Computed values

r²SCAN run on B2 WMo finished: density of states within about 0.2 eV of the Fermi energy = 0.469 states/eV per atom, average Fermi velocity = 6.656 10⁵ m/s, polycrystalline shear modulus in the Voigt-Reuss-Hill approximation = 145.4 GPa, E_VRH = 376.2 GPa, elastic modulus C11 = 538.3 GPa, elastic modulus C12 = 187.2 GPa
HSE06@PBE run on GeSi5N8 (Pm), +1.5% biaxial strain in the (001) plane finished: computed VBM–CBM gap = 5.33 eV
WC run on trigonal GaBAs2 (P3m1) finished: computed VBM–CBM gap = 0.00 eV
SevenNet-l3i5 (machine-learned potential) run on Ga3AlN4 (Cm), -3% biaxial strain in the (010) plane finished: E_strain = 22.38 meV/atom, average in-plane normal stress (+ tensile, − compressive) = -10.47 GPa
MACE-MPA-0 (machine-learned potential) run on tetragonal MoGeSi (P4/mmm), -0.75% biaxial strain in the (001) plane finished: cell volume per atom = 14.4 Å^3/atom
SevenNet-l3i5 (machine-learned potential) run on monoclinic MgMnTe2 (Cm) finished: compression modulus = 35 GPa
LDA run on trigonal CoAg2Al (P3m1), no spin finished: cell volume per atom = 14.1 Å^3/atom
MACE-MPA-0 (machine-learned potential) run on orthorhombic YMnCo (Imma) finished: cell volume per atom = 16.3 Å^3/atom
r2SCAN+D3(BJ) run on S (P3221) finished: conduction-band effective mass = 0.64 m_e
WC run on trigonal CdZn2S2Se (P3m1) (remark: doubtful: it includes the strain energy of another functional's geometry) finished: ΔHf = -0.67 eV atom⁻¹
LAK run on BiSbS3, two-dimensional structure (remark: doubtful) finished: ionisation energy = 6.36 eV
PBE run on hexagonal HfSiC2 (P63mc) finished: crystal density = 7.195 g/cm³, average nearest-neighbour interatomic distance = 1.959 angstrom, a = 3.368 angstrom, cell length c = 10.84 angstrom, average nearest-neighbor distance at the 4-coordinate Hf site = 2.131 angstrom
PBEsol run on tetragonal HfTiNbN3 (I4mm) (remark: doubtful: it includes the strain energy of another functional's geometry) finished: ΔHf = -1.65 eV atom⁻¹
PBE run on monoclinic LaSbTe3 (P21/m) finished: ΔHf = -0.74 eV atom⁻¹
r²SCAN run on CdCl2-type NiCl2, -4.5% biaxial strain in the (0001) plane, other dimensions held finished: magnetic moment = 0.67 μB/atom
PBE run on monoclinic Mg3HgS2Se2 (Cm) finished: ΔHf = -1.04 eV atom⁻¹
SevenNet-l3i5 (machine-learned potential) run on orthorhombic NaGe3P3 (Pmc21) finished: cell volume per atom = 23.2 Å^3/atom [observed: volume 22.51 Å³/atom (93 K, diffraction)]
PBEsol run on cubic VMn2Tl (Fm-3m), on the lattice of VMn2Al (remark: doubtful) finished: computed VBM–CBM gap = 0.00 eV
PBE+D3(BJ) run on Mo4S3Se5 (Pm), -0.5% uniaxial strain along [100] finished: directionally averaged hole effective mass (harmonic mean) = 0.882 m_e, E_strain = 0.313 meV/atom, uniaxial stress σ (positive in tension) = -0.952 GPa
r²SCAN run on hexagonal TaN (P-62m), +1.5% biaxial strain in the (10-10) plane, other dimensions held (remark: doubtful) finished: E_strain = 11.94 meV/atom
PET-OMat-S (machine-learned potential) run on trigonal Zn4SSe2Te (P3m1) finished: compression modulus = 53 GPa
PBE run on trigonal Li3Au3PAs (P3m1) finished: density of states within about 0.2 eV of the Fermi energy = 0.106 states/eV per atom
PBE run on trigonal TiYAl2O6 (P-3m1), +6.75% shear strain between [1-100] and [0001] (remark: doubtful: the average over energy may be far from the value at the Fermi level itself, and can even change the other way) finished: density of states within about 0.2 eV of the Fermi energy = 0.256 states/eV per atom
PBE run on Ni finished: magnetic moment = 0.66 μB/atom [observed: saturation moment per atom 0.62 μB (experimental value quoted from the CRC Handbook)]